Formula, Symmetry, System, experimental value, Theory, Remark, Top optical phonon [cm⁻¹]
CaF2, "Fm-3m, no. 225", -2% (001) biaxial strain, "unstrained CaF2 (fluorite, Fm-3m): highest zone-centre phonon = 323 cm⁻¹ (single crystal, 300 K, Raman spectroscopy)", DFT-PBEsol, without LO-TO splitting, 343
CaCu5-type SrCu5, -, -, -, PET-OMAD-S (machine-learned potential), without LO-TO splitting, 244
rock salt CaSe, -, pressurized to 2 GPa, "CaSe (Fm-3m) at ambient pressure: highest zone-centre phonon = 168 cm⁻¹ (single crystal, infrared reflection)", DFT-PBE, without LO-TO splitting, 187
B2AsSb, "P-4m2, no. 115", +1.2% (001) biaxial strain, -, PET-MAD-S 1.6 (machine-learned potential), without LO-TO splitting, 684
rock-salt TiN, Fm-3m, -3.6% uniaxial strain along [110], -, DFT-r2SCAN, without LO-TO splitting, 565
SiSe2, "P3221, no. 154", -, "SiSe2 (bulk chain structure of edge-sharing tetrahedra, Ibam): highest zone-centre phonon = 515 cm⁻¹ (Raman)", DFT-PBEsol, without LO-TO splitting, 429
tetragonal YC2, I4/mmm, -2% uniaxial strain along [001], -, PET-OMat-S (machine-learned potential), without LO-TO splitting, 1674
Ta2RuPt, I4/mmm, -, -, DFT-r2SCAN, without LO-TO splitting, 208
AuCu3-type YSn3, -, -, -, PET-OMAD-S (machine-learned potential), without LO-TO splitting, 151
B2 CoAl, -, -, -, PET-OMat-S (machine-learned potential), without LO-TO splitting, 326
L12 ScGa3, -, -, -, PET-OMAD-S (machine-learned potential), without LO-TO splitting, 246
NaCl-type CsF, -, -, "CsF (Fm-3m): highest zone-centre phonon = 127 cm⁻¹ (film, far-infrared transmission)", DFT-PBE, without LO-TO splitting, 99
cubic CdTe, -, -, highest zone-centre phonon = 141 cm⁻¹ (Raman scattering), Stillinger-Weber (force field), without LO-TO splitting, 170
hexagonal CdS, -, pressurized to 2 GPa, "CdS (F-43m): highest zone-centre phonon = 246 cm⁻¹ (film, 4.1 nm, 100 K, in situ resonant Raman)", DFT-PBEsol, without LO-TO splitting, 310
TiTaW2, "P4mm, no. 99", -, -, EAM (force field), without LO-TO splitting, 260
rock salt YS, "Fm-3m, no. 225", -, -, SevenNet-0 (machine-learned potential), without LO-TO splitting, 228
TiAl2, "Cmcm, no. 63", -, -, DFT-PBEsol, without LO-TO splitting, 345
B1 LiF, -, pressurized to 15 GPa, LiF (Fm-3m) at ambient pressure: highest zone-centre phonon = 305.2 cm⁻¹, DFT-PBE, without LO-TO splitting, 406
HfSnC2, P-4m2, -, -, DFT-PBEsol, without LO-TO splitting, 669
Ta2CuAl, "P4/mmm, no. 123", -, -, PET-OMat-S (machine-learned potential), without LO-TO splitting, 317
β-CuI, "P63mc, no. 186", -, "CuI (F-43m): highest zone-centre phonon = 126 cm⁻¹ (300 K, inelastic neutron scattering)", DFT-PBEsol, without LO-TO splitting, 153
hcp Cd, -, pressurized to 2 GPa, -, DFT (LDA), without LO-TO splitting, 134
Hf2TiSi3, P-3m1, -, -, DFT-PBEsol, without LO-TO splitting, 395
hcp Hf, "P63/mmc, no. 194", -, -, DFT-PBE, without LO-TO splitting, 96
B2 YAu, Pm-3m, -, -, DFT-PBEsol, without LO-TO splitting, 104
AuAgIn, "F-43m, no. 216", -, -, DFT-PBEsol, without LO-TO splitting, 141
KYTe2, "R-3m, no. 166", -, -, DFT-PBEsol, without LO-TO splitting, 184
L12 Pd3Sn, "Pm-3m, no. 221", -, -, DFT-PBEsol, without LO-TO splitting, 206
YAu2, I4/mmm, on the lattice of ScAu2, -, DFT-PBEsol, without LO-TO splitting, 218
NaCl-type LaP, -, -, -, DFT-r2SCAN, without LO-TO splitting, 158
AlBNP, "P3m1, no. 156", pressurized to 4 GPa, -, DFT-PBEsol, without LO-TO splitting, 877
omega-phase Ti, -, "(0001) plane strained biaxially by -1.5%, remaining dimensions unchanged", -, DFT-PBEsol, without LO-TO splitting, 229